DFT results

isotropic Eliashberg theory in PBEsol gives BeLaSi3Th (space group Pmm2, #25) a superconducting temperature by isotropic Eliashberg theory of 0.0 K.
isotropic Eliashberg theory in PBEsol predicts that MgRh2Ti (space group Fm-3m, #225) has a superconducting temperature by isotropic Eliashberg theory of 0.0 K.
isotropic Eliashberg theory in PBEsol gives 1T-PtSe2 a superconducting temperature by isotropic Eliashberg theory of 0.0 K.
isotropic Eliashberg theory in PBEsol gives Sb2Ti (space group I4/mcm, #140) a superconducting temperature by isotropic Eliashberg theory of 0.0 K.
isotropic Eliashberg theory in PBEsol predicts that GeLiRuSc (space group F-43m, #216) has a superconducting temperature by isotropic Eliashberg theory of 3.5 K.
isotropic Eliashberg theory in r²SCAN gives AlZn8 (space group R-3m, #166) a superconducting temperature by isotropic Eliashberg theory of 0.7 K.
isotropic Eliashberg theory in PBEsol gives LiSiTi (space group P4/nmm, #129) a superconducting temperature by isotropic Eliashberg theory of 0.0 K.
isotropic Eliashberg theory in PBEsol gives PSn (space group I4mm, #107) a superconducting temperature by isotropic Eliashberg theory of 0.0 K. Experiment gives PSn (Fm-3m) a superconducting temperature of 2.8 K.